{"compound": "Cd4TeSSe2", "space_group": "P3m1", "system": "-1.5% biaxial strain in the (0001) plane", "method": "PBEsol", "cell parameter a [Å]": 4.254, "c-axis lattice parameter [Å]": 28.64, "D_calc [g/cm3]": 5.678, "mean nearest-neighbour (NN) spacing [Å]": 2.598, "shortest Cd nearest-neighbour distance [Å]": 2.516, "distance from Cd to its farthest first-shell neighbor [Å]": 2.798}
{"compound": "monoclinic Mn4GaAlC4 (manganese gallium aluminum carbide)", "space_group": "No. 12", "system": "in the unit cell of Mn4GaAlB4", "method": "PBE", "magnetic moment [μB per atom]": 0.60}
{"compound": "hexagonal MoTaN2 (molybdenum tantalum nitride)", "space_group": "No. 194", "method": "r2SCAN", "V/N [Å3/atom]": 10.4}
{"compound": "NaBiS2", "space_group": "R-3m", "method": "MACE-MPA-0 (machine-learned potential)", "remark": "without LO-TO splitting", "ω_max(Γ) [cm-1]": 246}
{"compound": "orthorhombic MnCoNi2 intermetallic", "space_group": "No. 47", "system": "(010)-plane biaxial strain: +0.5%", "method": "PET-OMat-S (machine-learned potential)", "strain energy per atom [meV per atom]": 0.295, "average in-plane stress (tensile positive) [GPa]": 0.780}
{"compound": "WO3", "space_group": "P21/c", "experimental value": "WO3 (P4/nmm): volume 13.83 Å³/atom (diffraction)", "method": "PBEsol", "V/N [Å3/atom]": 13.6}
{"compound": "monoclinic CoNi3O4 (cobalt nickel oxide)", "space_group": "No. 10", "system": "+0.75% [100] uniaxial strain", "method": "rigid-ion Morse (force field)", "strain energy per atom [meV per atom]": 0.444, "uniaxial stress (tension positive) [GPa]": 2.046}
{"compound": "GaAl3N4", "space_group": "Cm", "system": "-2.25% biaxial strain in the (001) plane", "method": "PBEsol", "cell parameter a [Å]": 11.19, "lattice constant b [Å]": 3.060, "c-axis lattice parameter [Å]": 5.453, "D_calc [g/cm3]": 4.135, "mean nearest-neighbour (NN) spacing [Å]": 1.878, "shortest N nearest-neighbour distance [Å]": 1.866}
{"compound": "Nb3MoCo8", "space_group": "P-4m2", "system": "at 12 GPa", "method": "PBE", "density of states within about 0.4 eV of the Fermi energy [states/eV per atom]": 1.561}
{"compound": "tetragonal Pb2ZrTiO6 (lead zirconium titanium oxide)", "space_group": "No. 123", "method": "r2SCAN+rVV10", "theoretical bandgap energy [eV]": 1.99}
{"compound": "monoclinic KBiZrTiO6", "space_group": "No. 8", "method": "MACE-MPA-0 (machine-learned potential)", "ΔHf [eV/atom]": -2.61}
{"compound": "WMoS4", "space_group": "P-6m2", "system": "+2.4% uniaxial strain along [0001]", "method": "PBE+D3(BJ)", "lowest optical-branch frequency at the BZ center (negative for an imaginary mode) [cm-1]": 27.32, "mean high-frequency relative permittivity": 11.67}
{"compound": "Sn2SbPCl2", "system": "2D form, in the unit cell of Sn2AsPCl2", "method": "PBEsol", "orientationally averaged effective hole mass (harmonic average) [m0]": 0.153}
{"compound": "tetragonal ScGaAl2Sb4 (scandium gallium aluminum antimonide)", "space_group": "No. 123", "method": "SevenNet-0 (machine-learned potential)", "ΔHf [eV/atom]": -0.24}
{"compound": "tetragonal Cs5Sr2As3 (cesium strontium arsenide)", "space_group": "No. 139", "system": "(100)-plane biaxial strain: +1.5%", "method": "PBE", "strain energy per atom [meV per atom]": 1.334, "average in-plane stress (tensile positive) [GPa]": 0.327}
{"compound": "hexagonal WS2 (tungsten sulfide)", "space_group": "No. 194", "system": "(0001)-plane biaxial strain: -3%", "method": "GFN1-xTB (tight binding)", "strain energy per atom [meV per atom]": 24.47, "average in-plane stress (tensile positive) [GPa]": -8.031}